Calculations on neutral antisite gold on the indium sublattice in Al3InAu2 (space group #115) (24 atoms/cell) with r2SCAN yield a density of states within about 0.4 eV of the Fermi energy of 0.304 states/eV per atom.
Calculations on Co2Fe7Y3 (space group #12) with r2SCAN yield a density of states within about 0.4 eV of the Fermi energy of 0.686 states/eV per atom, a spin polarization around the Fermi energy of -53.55 % and a maximum spin magnetic moment on a single atom of 2.744 μ_B.
Calculations on a neutral vacant palladium site in Au2Pd2V (space group #139) (25 atoms/cell) with HSEsol yield a density of states within about 0.4 eV of the Fermi energy of 0.485 states/eV per atom.
Calculations on zinc substituting for cobalt in ZrCo2Si2 (space group #139) (1 in every 10 substituted) with HSE06 yield a density of states within about 0.4 eV of the Fermi energy of 0.328 states/eV per atom.
With AM05, we obtain for tantalum substituting for yttrium in NiYGe (space group #62) (1 in every 8 substituted) a density of states within about 0.4 eV of the Fermi energy of 0.574 states/eV per atom.
With MS-B86bl, we obtain for MnHf2B2 (space group #127) a density of states within about 0.4 eV of the Fermi energy of 0.383 states/eV per atom.
Calculations on RuScC2 (space group #129) with TASK yield a density of states within about 0.4 eV of the Fermi energy of 0.458 states/eV per atom.
Calculations on neutral interstitial tellurium in Sn3Y10Te3 (space group #189) (32 atoms/cell) with r2SCAN yield a density of states within about 0.4 eV of the Fermi energy of 0.704 states/eV per atom.
With PBEsol, we obtain for W substituting for Ta in MgSc2TaN4 (space group P2/m) (1 in 4) a density of states within about 0.4 eV of the Fermi energy of 0.174 states/eV per atom.
Calculations on La2NiO4 (space group Cmce) with OFR2 yield a density of states within about 0.4 eV of the Fermi energy of 0.236 states/eV per atom, a spin polarization around the Fermi energy of -59.88 % and a maximum spin magnetic moment on a single atom of 1.159 μ_B. When La2NiO4 (Cmce) is measured, the ordered moment is 1.7 μB (for Ni, roughly, by neutron diffraction).
With r2SCAN, we obtain for manganese substituting for cobalt in dicobalt boride (Co2B) (space group #140) (1 in every 16 substituted) a density of states within about 0.4 eV of the Fermi energy of 0.655 states/eV per atom, a spin polarization around the Fermi energy of -56.99 %, a net magnetic moment of the simulation cell (spin only) of 23.09 μ_B and a maximum spin magnetic moment on a single atom of 3.006 μ_B.
With HSE06, we obtain for YRe4Si2 (space group P42/mnm) a density of states within about 0.4 eV of the Fermi energy of 0.362 states/eV per atom.
Calculations on tungsten substituting for tantalum in CrMo2TaN2 (space group #99) (1 in every 4 substituted) with r2SCAN (remark: doubtful) yield a density of states within about 0.4 eV of the Fermi energy of 0.403 states/eV per atom, a spin polarization around the Fermi energy of 19.35 %, a net magnetic moment of the simulation cell (spin only) of 7.828 μ_B and a maximum spin magnetic moment on a single atom of 2.469 μ_B.
Calculations on Hf5Te4 (space group #87) with PBEsol yield a density of states within about 0.4 eV of the Fermi energy of 0.552 states/eV per atom.
With HISS, we obtain for In2Sc3Mg (space group #164) a density of states within about 0.4 eV of the Fermi energy of 0.517 states/eV per atom.
With r2SCAN, we obtain for a neutral Au-on-Ir antisite in Ti2Ir2Au (space group P4/mbm) (30-atom cell) a density of states within about 0.4 eV of the Fermi energy of 0.561 states/eV per atom.
With rVV10, we obtain for NiTi2 (space group #227) a density of states within about 0.4 eV of the Fermi energy of 1.478 states/eV per atom.
With rVV10, we obtain for oxygen substituting for nitrogen (site 1 of 2) in ZrY5N6 (space group #12) (1 in every 18 substituted) a density of states within about 0.4 eV of the Fermi energy of 0.159 states/eV per atom.
With PBEsol, we obtain for Ga2Zn2Pt2Sc (space group #166) a density of states within about 0.4 eV of the Fermi energy of 0.411 states/eV per atom.
With r2SCAN, we obtain for Ni4ZrP2 (space group #136) a density of states within about 0.4 eV of the Fermi energy of 0.677 states/eV per atom.
With optB86b-vdW, we obtain for Ag5IrSc6 (space group #65) a density of states within about 0.4 eV of the Fermi energy of 0.850 states/eV per atom.
With PBEsol, we obtain for cobalt substituting for lead in lead dioxide (PbO2) (space group #62) (1 in every 8 substituted) a density of states within about 0.4 eV of the Fermi energy of 0.169 states/eV per atom, a spin polarization around the Fermi energy of -57.49 %, a net magnetic moment of the simulation cell (spin only) of 1.203 μ_B and a maximum spin magnetic moment on a single atom of 0.709 μ_B.
Calculations on Ti4CN2 (space group #1) with HISS yield a density of states within about 0.4 eV of the Fermi energy of 0.265 states/eV per atom.
With r2SCAN, we obtain for a neutral vacant titanium site (site 1 of 3) in Al2Ti3Hf2C3 (space group #160) (40 atoms/cell) a density of states within about 0.4 eV of the Fermi energy of 0.381 states/eV per atom.
Calculations on neutral interstitial manganese in Pd5MnAs (space group #123) (28 atoms/cell) with r2SCAN+rVV10 yield a density of states within about 0.4 eV of the Fermi energy of 0.272 states/eV per atom, a spin polarization around the Fermi energy of 29.57 %, a net magnetic moment of the simulation cell (spin only) of 23.72 μ_B and a maximum spin magnetic moment on a single atom of 4.348 μ_B.
Calculations on Ni3PtPdGeSi3 (space group #6) with PBEsol yield a density of states within about 0.4 eV of the Fermi energy of 0.358 states/eV per atom and a mixing energy relative to Pd2Ni3GeSi3 and Pt2Ni3GeSi3 in the Amm2 structure of -4.414 meV atom⁻¹.
Calculations on neutral interstitial gallium in Ga6CuSr (space group #123) (32 atoms/cell) with PBEsol yield a density of states within about 0.4 eV of the Fermi energy of 0.267 states/eV per atom.
With r2SCAN+D3(BJ)-ATM, we obtain for Au2Cu3AgIn8 (space group P1) a density of states within about 0.4 eV of the Fermi energy of 0.350 states/eV per atom.
With r2SCAN, we obtain for neutral antisite iron on the nickel sublattice (site 4 of 5) in Ni8PtFe3 (space group #10) (24 atoms/cell) a density of states within about 0.4 eV of the Fermi energy of 0.633 states/eV per atom, a spin polarization around the Fermi energy of -57.20 %, a net magnetic moment of the simulation cell (spin only) of 32.87 μ_B and a maximum spin magnetic moment on a single atom of 3.179 μ_B.
Calculations on Au2Mg2Ca (space group #123) with PBEsol yield a density of states within about 0.4 eV of the Fermi energy of 0.457 states/eV per atom.
With r2SCAN, we obtain for La substituting for Sc (next to 8 Mg and 6 Sc) in CaMg5Sc4 (space group P4/mmm) (1 in 16) a density of states within about 0.4 eV of the Fermi energy of 0.956 states/eV per atom.
With r2SCAN, we obtain for Fe8Sc3Mg (space group #160) a density of states within about 0.4 eV of the Fermi energy of 0.756 states/eV per atom, a spin polarization around the Fermi energy of -52.17 % and a maximum spin magnetic moment on a single atom of 2.599 μ_B.